Computed values

DFT-PBEsol run on Pb₂GeSe₃ in P-3m1, +1.2% shear strain between [0001] and [1-100] finished: strain energy = 0.623 meV atom⁻¹, shear stress τ = 0.634 GPa
DFT-PBEsol run on Ga₃N₂As in P3m1 finished: atomic volume = 15 Å³ per atom
DFT (r2SCAN) run on hexagonal-diamond Ge in P63/mmc, -0.75% biaxial strain in the (0001) plane finished: minimum optical phonon frequency ω_min at the Γ point (imaginary modes negative) = 57.11 cm⁻¹
DFT-PBEsol run on Al₄TeSe₂S, free-standing 2D crystal, +4% uniaxial strain in its plane, at right angles to a shortest lattice vector finished: reciprocal of the direction-averaged inverse hole effective mass = 0.231 m0, strain energy = 9.501 meV atom⁻¹, uniaxial stress (tension positive) = 2.504 N/m
PBE+D3(BJ) run on InGa₃Se₃S in P3m1, -2% biaxial strain in the (0001) plane finished: (0001) out-of-plane strain = 1.261 %
DFT-PBEsol run on CoPd₃ in P4/mmm, at 4 GPa finished: unit-cell edge length a = 3.102 angstrom, lattice parameter c = 5.641 angstrom, mass density = 11.57 g/cc, mean distance to the closest neighbouring atom = 2.584 angstrom, shortest Pd–X distance (X any atom) = 2.558 angstrom
PW91 run on cubic perovskite PbSnO3 in Pm-3m finished: calculated bandgap = 1.1 eV; vs lab value: PbSnO3 (Fd-3m): band gap = 2.8 eV (powder, UV-vis diffuse reflectance)
DFT-PBEsol run on Ga₂ScInO₆ in R3, -3% biaxial strain in the (0001) plane finished: calculated bandgap = 3.0 eV
PET-OMAD-S (machine-learned potential) run on LiAs in P4/mmm finished: elastic constant C44 = 11.63 GPa, isotropic Poisson ratio (VRH) = 0.341, polycrystalline longitudinal sound velocity = 4.485 km/s, transverse sound velocity v_t of the polycrystalline aggregate = 2.203 km/s, Debye temperature from elastic constants = 294.2 K
PET-OMat-S (machine-learned potential) run on Bi2ScAlO6 in P4/mmm, at 4 GPa finished: atomic volume = 12 Å³ per atom
DFT-PBEsol run on CsRbSnI₆ in F-43m, +1.5% biaxial strain in the (111) plane finished: unit-cell edge length a = 11.59 angstrom, mass density = 4.692 g/cc, mean distance to the closest neighbouring atom = 3.134 angstrom, minimum first-shell coordination distance d_min of Sn = 2.872 angstrom, longest Sn–X distance (X = first-shell neighbor) = 2.872 angstrom, (111) out-of-plane strain = -0.874 %
SevenNet-0 (machine-learned potential) run on Nb₂V₂WMo in C2/m finished: atomic volume = 16 Å³ per atom
SevenNet-0 (machine-learned potential) run on PdIrGeSi in Pm finished: minimum optical phonon frequency ω_min at the Γ point (imaginary modes negative) = 53.80 cm⁻¹
HSE03 run on KNaMg₂As₂ in P4mm, +3% biaxial strain in the (100) plane, other dimensions held finished: calculated bandgap = 1.3 eV
PBE0 run on BaSrHfTiO₆ in Pmm2 finished: calculated minimum direct band gap = 4.976 eV
DFT (r2SCAN) run on Na₂NiCl₄ in I4₁/amd, spins ferromagnetic finished: largest atomic spin magnetic moment = 1.563 μ_B
DFT-PBE run on MgZnO₂ in P-4m2, +0.75% biaxial strain in the (001) plane (remark: without LO-TO splitting) finished: top zone-centre optical mode = 515 cm⁻¹
DFT-PBEsol run on wurtzite CdTe in P63mc finished: atomic volume = 34 Å³ per atom; vs lab value: CdTe (F-43m): volume = 34.01 Å³/atom (diffraction)
DFT-PBE run on Ge5SSeTe3 in Cm, +1% uniaxial strain along [010] finished: strain energy = 0.483 meV atom⁻¹, longitudinal stress in uniaxial tension (+) or compression (−) = 0.673 GPa
DFT-PBEsol run on CsHgMoS₄ in F-43m (remark: without LO-TO splitting) finished: top zone-centre optical mode = 455 cm⁻¹
DFT (r2SCAN) run on rocksalt MgSe in Fm-3m, +0.75% uniaxial strain along [110] finished: low-frequency dielectric constant = 17
PET-MAD-S 1.6+D3(BJ) (machine-learned potential) run on ScBiAl₂O₆ in R3, -0.8% uniaxial strain along [1-100] finished: strain energy = 0.580 meV atom⁻¹, longitudinal stress in uniaxial tension (+) or compression (−) = -2.344 GPa
GFN1-xTB (tight binding) run on GaAs in R-3m finished: minimum optical phonon frequency ω_min at the Γ point (imaginary modes negative) = 42.29 cm⁻¹
DFT (r2SCAN) run on Ca2HfSnO6 in C2/m finished: ΔE_f = -3.1 eV/atom